SrO [P63/mmc] | DD-r²SCANH | calculated band gap E_g: 5.54 eV [measured: SrO (NaCl type, Fm-3m): band gap 6.0 eV (approximate)]
C8H7BrO2 [P-1], at 2 GPa | HSE06+D3(BJ) | average volume per atom: 9.4 Å³/atom [measured: C8H7BrO2 (P-1) at ambient pressure: volume 10.70 Å³/atom (173 K, diffraction)]
B19 MoIr [Pmma, #51] | PET-OMAD-S (machine-learned potential) | formation energy per atom: -0.33 eV/atom
CaYSeS [R3m] | HSE06 | calculated band gap E_g: 0.00 eV
W2Co2Ni3 [Cmmm] | PBEsol | calculated band gap E_g: 0.00 eV
MnNi₅ [P-62m, #189] | HSE06 (remark: doubtful; without LO-TO splitting) | ω_max(Γ): 277 1/cm
Ir₄Au₅ [I4/mmm, #139] | PET-OMat-S (machine-learned potential) | average volume per atom: 16.6 Å³/atom
Ti10Zn8InGa [I4/mmm] | PET-MAD-S 1.6 (machine-learned potential) | minimum optical phonon frequency ω_min at the Γ point (imaginary modes negative): 61.56 1/cm
Fe6GaTl [P4/mmm], -0.75% biaxial strain in the (001) plane | PBEsol | (001) out-of-plane strain: 1.121 %
Cs₂TiWN₄ [I-4, #82] | WC | formation energy per atom: -1.20 eV/atom
Fe₃PtPdNi₇ [Pmmm, #47] | PBEsol | DOS within ~0.4 eV of E_F: 0.959 states/eV per atom | near-E_F spin polarization: -60.75 % | highest spin magnetic moment among all atomic sites: 2.932 Bohr magnetons
ReO3-type tungsten trioxide, strained +1.5% in shear between [110] and [001] | PBEsol | strain energy: 0.542 meV per atom | shear component of the stress tensor: 1.050 GPa
C₆H₉N₃S₂ [P2₁, #4] | OFR2 | calculated lowest direct bandgap: 1.796 eV
Mo₈Ni [I4/mmm, #139] | LDA (remark: doubtful: it includes the strain energy of another functional's geometry) | formation energy per atom: 0.13 eV/atom
ordered Cd₀.₅Hg₀.₅Se [I-42d, #122] | B1WC | calculated band gap E_g: 0.60 eV
ordered Ti₁.₅Zr₀.₅BiP [P3m1, #156] | PET-OMat-S (machine-learned potential) | average volume per atom: 19.8 Å³/atom
La₄SnPbO₁₀ [P2/m, #10], +3% axial strain in the [010] direction | r²SCAN+rVV10 | hole effective mass (harmonic mean over directions): 1.876 m_0 | strain energy: 8.539 meV per atom | longitudinal stress in uniaxial tension (+) or compression (−): 6.600 GPa
Ca₃P₂O₈ [Cmce, #64] | r²SCAN | CBM effective mass: 0.88 m_0
HgAlNO [Pmma] | PBEsol | hole effective mass (harmonic mean over directions): 1.202 m_0
In₂AlN₂As [P3m1, #156], +2% (0001) biaxial strain | GAM | mean in-plane stress (negative in compression): 2.829 GPa
C₃S₈ [P-1, #2] | rev-vdW-DF2 | average volume per atom: 20.0 Å³/atom [measured: volume 20.98 Å³/atom (diffraction)]
HfMoZr2Si4 [Pmmm], on the lattice of HfMoW2Si4 | vdW-DF-cx | DOS within ~0.2 eV of E_F: 0.477 states/eV per atom
TaAu₆Ni₂ [C2/m, #12], in the TaPt₆Ni₂ lattice | PBEsol | DOS within ~0.2 eV of E_F: 0.363 states/eV per atom
Ba4Pt2AuZn [P-6m2] | HSE06 | average volume per atom: 39.9 Å³/atom